Task: estimate the optB86b-vdW result for the hafnium tritelluride (001) surface (space group P2<sub>1</sub>/m).
Answer: work function φ 5.03 eV

Q: What does r²SCAN give for the Ir<sub>5</sub>Ru<sub>3</sub> (110) surface (space group I-4m2)?
A: The work function φ is 4.77 eV.

Q: What does RPBE give for the ditungsten boride (312) surface (space group I4/mcm)?
A: The work function φ is 4.42 eV.

Task: estimate the r²SCAN result for the Ti<sub>5</sub>Si<sub>3</sub>C (10-12) surface (space group P6<sub>3</sub>/mcm).
Answer: work function φ 4.05 eV

Task: estimate the LDA result for the Zr<sub>2</sub>Ge (332) surface (space group I4/mcm).
Answer: work function φ 4.17 eV

Task: estimate the r²SCAN result for the IrFeMg (211) surface (space group Imma).
Answer: work function φ 4.18 eV

Task: estimate the r²SCAN result for the TlLa<sub>2</sub>N (150) surface (space group Cmcm).
Answer: work function φ 2.74 eV

Q: What does r²SCAN give for the Pd<sub>2</sub>LaO<sub>4</sub> (211) surface (space group I4<sub>1</sub>/a)?
A: The work function φ is 4.58 eV.

Q: What does r²SCAN give for the In<sub>3</sub>Ag<sub>2</sub>K (11-20) surface (space group P6/mmm)?
A: The work function φ is 3.56 eV.

Task: estimate the r²SCAN result for the Nb<sub>5</sub>Ge<sub>3</sub>C (10-10) surface (space group P6<sub>3</sub>/mcm).
Answer: work function φ 4.68 eV

Q: What does r²SCAN give for the MnV<sub>3</sub>Ta<sub>2</sub> (11-23) surface (space group R-3m) (spin polarization neglected)?
A: The work function φ is 4.02 eV.

Q: What does r²SCAN give for the (10-10) surface of Ru2B3 (space group P63/mmc)?
A: The work function φ is 5.02 eV.

Q: What does r²SCAN give for the Pu<sub>2</sub>Si<sub>3</sub> (010) surface (space group Cmcm)?
A: The work function φ is 2.44 eV.

Task: estimate the r²SCAN result for the (010) surface of La3CuO (space group Cmcm).
Answer: work function φ 2.81 eV

Task: estimate the r²SCAN result for the (100) surface of Li8Hg (space group I4/mmm).
Answer: work function φ 2.92 eV

Task: estimate the r²SCAN result for the Ru<sub>3</sub>Mn (10-10) surface (space group P6<sub>3</sub>/mmc).
Answer: work function φ 4.61 eV

Q: What does r²SCAN give for the Al<sub>2</sub>Pd<sub>3</sub>Hf<sub>3</sub> (0001) surface (space group P6<sub>3</sub>/mcm)?
A: The work function φ is 4.37 eV.

Q: What does r²SCAN give for the RhTiAs (101) surface (space group Pnma)?
A: The work function φ is 3.93 eV.

Task: estimate the GGA-PBEsol result for the Sn<sub>3</sub>Ir<sub>2</sub> (0001) surface (space group P6<sub>3</sub>/mmc).
Answer: work function φ 4.20 eV

Q: What does r²SCAN give for the (112) surface of TbNi2Si2 (space group I4/mmm) (no spin)?
A: The work function φ is 4.30 eV.

Task: estimate the r²SCAN result for the (101) surface of Nb4CoSi (space group P4/mcc) (no spin).
Answer: work function φ 4.09 eV

Q: What does r²SCAN give for the (11-20) surface of CaPd2Al3 (space group P6/mmm)?
A: The work function φ is 4.09 eV.

Task: estimate the r²SCAN+rVV10 result for the bismuth monotelluride (0001) surface (space group P-3m1).
Answer: work function φ 4.66 eV

Q: What does r²SCAN+rVV10 give for the (011) surface of Ag3SeF2 (space group Immm)?
A: The work function φ is 5.53 eV.

Task: estimate the r²SCAN result for the InHf<sub>2</sub> (310) surface (space group I4/mcm).
Answer: work function φ 3.70 eV

Task: estimate the r²SCAN result for the (11-23) surface of Mg2Ni3P (space group R-3m) (no spin).
Answer: work function φ 4.09 eV

Task: estimate the r²SCAN result for the Zr<sub>6</sub>CN<sub>2</sub> (0001) surface (space group P-31m).
Answer: work function φ 4.02 eV

Q: What does r²SCAN give for the Al<sub>4</sub>NiSr (010) surface (space group Cmcm) (spin polarization neglected)?
A: The work function φ is 3.95 eV.

Task: estimate the r²SCAN result for the Fe<sub>2</sub>GdGeC (010) surface (space group Cmcm).
Answer: work function φ 4.53 eV

As measured, Pt2Si (I4/mmm) has a work function of 5.17 eV (photoemission in ultrahigh vacuum).
Task: estimate the r²SCAN result for the (213) surface of Pt2Si (space group I4/mmm).
Answer: work function φ 5.17 eV

Q: What does r²SCAN give for the (02-21) surface of Y2NiIr3 (space group R-3m) (no spin)?
A: The work function φ is 3.89 eV.

When Ti (P63/mmc) is measured, the work function is 4.33 eV (clean surface in vacuum).
Task: estimate the r²SCAN result for the (100) surface of Ti (space group Fm-3m).
Answer: work function φ 3.96 eV